First-principles data

According to B3LYP, ordered HgTe0.375Se0.625 [No. 8] has a calculated Eg^dir of 0.716 eV.
According to HSE06+D3(BJ), Sn4CdMgO6 [No. 6] (+1% biaxial strain in the (001) plane) has a calculated Eg^dir of 1.738 eV.
According to PBEsol+D3(BJ), Cu2C2N2SeS [Pm] has a calculated Eg^dir of 2.076 eV.
At the LDA level, beta-InSe [P63/mmc] shows a calculated Eg^dir of 0.198 eV. Experiment gives it a band gap of 1.28 eV.
According to rev-vdW-DF2, skippenite (Bi2Se2Te) [R-3m] has a calculated Eg^dir of 0.515 eV. When Bi2Se2Te (alloy, R-3m) is measured, the band gap is 0.25 eV (ARPES at 10-80 K).
According to evGW0@r2SCAN, Sr2ScNbO6 [I4/m] (on the lattice of Sr2FeNbO6) has a calculated Eg^dir of 5.269 eV.
According to GW (G₀W₀@r2SCAN), bismuth dioxide [No. 15] (+3% biaxial strain in the (001) plane, other dimensions held) has a calculated Eg^dir of 2.080 eV. Experimentally, unstrained BiO2 (monoclinic, C2/c) has an optical gap of 2.0 eV (powder, UV-Vis diffuse reflectance).
According to LDA, gallium diiodide [No. 8] has a calculated Eg^dir of 2.329 eV.